Calculated properties

cubic VNaN2 [Fd-3m] by HSE03 => computed smallest direct gap 1.132 eV
C12F8N4S2 [C2/m] by HISS+SOC => computed smallest direct gap 1.720 eV
high-pressure clinoenstatite (MgSiO3) [C2/c], +1% biaxial strain in the (100) plane by PBEsol => computed smallest direct gap 4.615 eV; vs observed: unstrained MgSiO3 (enstatite, Pbca): band gap 8.8 eV (300 K, normal-incidence specular reflectance)
BaGe7P12 [R-3] by r²SCAN => computed smallest direct gap 1.406 eV
AlB2N2P [P3m1] by HSE06 => computed smallest direct gap 1.869 eV
trigonal Ta2SrPb3O9 [P-3m1] by GW (G₀W₀@r2SCAN) => computed smallest direct gap 3.440 eV
CH3SiNO [Pnma], -1% biaxial strain in the (001) plane by rVV10 => computed smallest direct gap 5.507 eV
orthorhombic YCa3NP2 [Immm], -1.5% uniaxial strain along [001] by HSE06 => computed smallest direct gap 1.691 eV
monoclinic FePTe [P2_1/c] by HSEsol => computed smallest direct gap 1.879 eV
MgAgAs-type SnAuSc by revTPSS (remark: doubtful: the gap is so narrow that the bands may be crossed or inverted) => computed smallest direct gap 1.325 eV
rhombohedral Al6GaSb4As3 [R3m] by HSE06 => computed smallest direct gap 1.034 eV
tetragonal Cd3Be2SSe4 [I-4m2], +3% biaxial strain in the (001) plane by GW (G₀W₀@PBEsol) => computed smallest direct gap 1.911 eV
rhombohedral ordered Hg0.5Mg0.5Te [R3m] by AM05 => computed smallest direct gap 0.261 eV
YOCl [R-3m] by rev-vdW-DF2 => computed smallest direct gap 4.686 eV
KBrF6 [R-3m] by HSE06 => computed smallest direct gap 4.957 eV, hole mass (harmonic mean over directions) 2.516 m_e
tetragonal CuNa5N2 [I4/mmm], at 4 GPa by HSE06 (remark: doubtful) => computed smallest direct gap 0.853 eV
AlWN3 [Pmc21] by r²SCAN => computed smallest direct gap 1.891 eV
monoclinic C29H23OP [Cc] by DD-r2SCANH => computed smallest direct gap 5.971 eV
monoclinic ordered Sn1.5SiGe0.5N4 [Cm], at 5 GPa by DD-RSH-CAM => computed smallest direct gap 2.926 eV
tetragonal MgPb2Si2O7 [P-42_1m] by TM => computed smallest direct gap 2.781 eV
moganite (SiO2), +3% uniaxial strain along [100] by DD-r2SCANH => computed smallest direct gap 10.46 eV; vs observed: unstrained SiO2 (P42/mnm): optical gap 8.75 eV (single crystal, 290 K, optical absorption threshold)
rhombohedral SnFe4Hf3 [R-3m], on the lattice of Hf3Fe4Al by r2SCAN+rVV10 => computed smallest direct gap 0.489 eV
monoclinic ordered GaSe0.5S0.5 [P2/m], +1% uniaxial strain along [010], other dimensions held by HSE06 => computed smallest direct gap 2.468 eV
orthorhombic Cs3H2F [Cmcm] by GW (G₀W₀@PBEsol) => computed smallest direct gap 4.761 eV, median energy of the optical transitions 13.14 eV
Ti2SnS3Se3 [P3m1] by HSE06 (remark: doubtful) => computed smallest direct gap 0.538 eV
Mg2Ge2SbPAs2 [P1] by r²SCAN => computed smallest direct gap 1.036 eV
hexagonal NaGeSb [P6_3mc] by sX-LDA (remark: doubtful: the gap is so narrow that the bands may be crossed or inverted) => computed smallest direct gap 0.517 eV
trigonal ordered Ga0.625Al0.375Te0.375Se0.625 [P3m1] by MS2 => computed smallest direct gap 0.883 eV
AlSCl [R3m], -0.8% uniaxial strain along [11-20] by HSE06+D3 => computed smallest direct gap 5.234 eV, median energy of the optical transitions 9.383 eV, energy relative to the unstrained cell 0.400 meV/atom, uniaxial stress, positive in tension -0.669 GPa
hexagonal Sc2Mg2O5 [P6_3/mmc] by mTASK => computed smallest direct gap 5.101 eV
tetragonal ZnAg2Ba2O2S2 [I4/mmm] by M08-HX => computed smallest direct gap 4.655 eV
orthorhombic ordered In0.5Ga0.25Al0.25N [Amm2], +1% uniaxial strain along [100] by revTPSS => computed smallest direct gap 0.507 eV